Calculated properties

Q: What does PBEsol give for Au5Sb (R32) (remark: without LO-TO splitting)?
A: The highest phonon wavenumber at q = 0 (without LO–TO splitting) is 146 cm⁻¹.

Task: estimate the PBEsol result for ThO2 (Fm-3m) (+2% biaxial strain in the (001) plane, other dimensions held) (remark: without LO-TO splitting).
Answer: highest phonon wavenumber at q = 0 (without LO–TO splitting) 442 cm⁻¹
As measured, ThO2 (Fm-3m) has a highest zone-centre phonon of 466 cm⁻¹ (by Raman spectroscopy, on a single crystal).